DFT results

1. orthorhombic Ga2SeTe2 (space group Imm2, no. 44): GGA-PBEsol (remark: doubtful) me* 0.27 mₑ
2. tetragonal AuBaPtZn2 (space group I4mm, no. 107): MACE-MPA-0 (machine-learned potential) mean atomic volume 22.6 Å³ per atom
3. tetragonal AgCuMgSiTe4 (space group I-4, no. 82): HSEsol calculated energy band gap 1.55 eV
4. CaRuAs (space group P-6m2): SevenNet-l3i5 (machine-learned potential) Voigt–Reuss–Hill shear modulus 13.68 GPa, aggregate Young's modulus Y (VRH) 38.46 GPa, elastic stiffness constant C11 172.5 GPa, elastic stiffness constant C12 150.5 GPa, elastic stiffness constant C13 49.56 GPa, elastic stiffness constant C33 38.82 GPa
5. rhombohedral GeLa2Rh3 (space group R-3m, no. 166): HSEsol bulk modulus 140 GPa
6. tetragonal SnVZr (space group P4/nmm, no. 129): r²SCAN theoretical density 7.394 g cm⁻³, mean nearest-neighbor separation 2.789 Å, lattice parameter along the a axis 3.892 Å, lattice parameter c 7.733 Å, mean bond length between the V site and its 8 nearest neighbours 2.745 Å
7. orthorhombic MoO8V2 (space group Cmm2, no. 35), uniaxial strain ∥ [100]: +1%: GGA-PBEsol (remark: without LO-TO splitting) top zone-centre optical mode 964 cm-1
8. monoclinic Cu2In2MgS5 (space group Cm, no. 8), +1.5% (010) biaxial strain: GGA-PBEsol E_strain 3.508 meV/atom, average in-plane stress (tensile positive) 1.744 GPa
9. Cu2Al2SeSTe2 (space group C2), +3% uniaxial strain along [010]: r²SCAN (remark: doubtful) average high-frequency dielectric constant 7.601, directionally averaged long-wavelength refractive index 2.757
10. rhombohedral FH6NSi (space group R3m, no. 160): PBEsol+D3 (remark: without LO-TO splitting) top zone-centre optical mode 2788 cm-1
11. tetragonal AuCdCs2I (space group P4/nmm, no. 129): HSEsol+SOC mean atomic volume 45.1 Å³ per atom
12. tetragonal ordered Mg0.5Cd0.5SiAs2 (space group I-4, no. 82): PET-OMAD-S (machine-learned potential) formation enthalpy -0.19 eV/atom
13. rhombohedral CuSr (space group R-3m, no. 166): rSCAN (remark: doubtful) mean magnitude of the group velocity on the Fermi surface 4.684 10⁵ m/s
14. rhombohedral AlN4Sc2Y (space group R-3m, no. 166), under biaxial strain of +1.6% in the (10-10) plane, other dimensions fixed: r²SCAN lowest zone-center optical phonon frequency (negative if imaginary) 119.8 cm-1
15. LaYCu2Ge2 (space group P-3m1): r²SCAN+D3(BJ)+SOC density of states N(E) averaged over approximately EF ± 0.2 eV 0.258 states/eV per atom
16. monoclinic Ba2O6PbSn (space group C2/m, no. 12), uniaxial strain ∥ [100]: +2%: DD-r²SCANH calculated energy band gap 1.78 eV
17. trigonal AgInS2 (space group P3m1, no. 156): SCAN (remark: doubtful: it includes the strain energy of another functional's geometry) formation enthalpy -0.51 eV/atom
18. trigonal S4Se2Sn2Zr (space group P3m1, no. 156), at 2 GPa: r²SCAN+D3(BJ) (remark: without LO-TO splitting) top zone-centre optical mode 358 cm-1
19. tetragonal Ga2MgN4Si (space group I-42m, no. 121), at 6 GPa: G0W0+BSE n(589 nm) with excitonic effects 2.238
20. AgGaSTe (space group Cc): r²SCAN theoretical density 5.433 g cm⁻³, mean nearest-neighbor separation 2.447 Å, lattice parameter along the a axis 8.559 Å, b-axis lattice constant 8.592 Å, lattice parameter c 6.909 Å, conventional unit-cell parameter β 125.8 °
21. rhombohedral ordered Mg0.4Cd0.4Hg0.2Te (space group R3m, no. 160): HSEsol+SOC calculated Eg^dir 0.994 eV, hole effective mass (harmonic mean over directions) 0.178 mₑ
22. trigonal AlSiTa (space group P3212, no. 153): GGA-PBEsol formation enthalpy -0.39 eV/atom
23. cubic BiIn4Sb3 (space group P-43m, no. 215), uniaxial strain ∥ [001]: +0.8%: optB88-vdW calculated energy band gap 0.00 eV
24. orthorhombic Hf3N4V (space group Pmmm, no. 47): PBEsol+DMFT long-time d-shell moment in the paramagnet (maximum over sites) 2.074 μ_B, max. d-shell μ_inst 2.483 μ_B
25. tetragonal Bi2CdPb (space group I-42d, no. 122): PET-OMAD-S (machine-learned potential) formation enthalpy 0.18 eV/atom
26. orthorhombic ordered Ge0.25Sn0.625Si0.125 (space group Cmm2, no. 35), -3% (001) biaxial strain: SevenNet-0 (machine-learned potential) lowest zone-center optical phonon frequency (negative if imaginary) 29.22 cm-1
27. monoclinic BaP3 (space group C2/m, no. 12), under biaxial strain of +3% in the (100) plane, other dimensions fixed: r²SCAN mean nearest-neighbor separation 2.477 Å, shortest P–neighbor distance in the first coordination shell 2.195 Å, first-shell P bond distance (max.) 2.253 Å
28. O2Ti-II (space group Pbcn, no. 60), under uniaxial strain of +2.4% in the [010] direction, other dimensions fixed: HSE calculated energy band gap 4.13 eV; vs experiment: O2Ti (Pbcn): optical gap = 3.18 eV (nanostructure, roughly, taken as an indirect gap, at an unstated temperature, by EELS and diffuse reflectance, on a nanocrystalline powder)
29. trigonal Mo2PtS10Sn2 (space group P-3m1, no. 164): rVV10 mean atomic volume 20.7 Å³ per atom
30. monoclinic ordered Mg0.5Zn0.5SnTe2 (space group C2/m, no. 12): HSE density of states N(E) averaged over approximately EF ± 0.2 eV 0.104 states/eV per atom
31. monoclinic AlGaO3 (space group P21/m, no. 11): GGA-PBEsol lowest zone-center optical phonon frequency (negative if imaginary) 108.9 cm-1
32. Er3InO (space group Pm-3m): WC net spin moment 1.43 Bohr magnetons per atom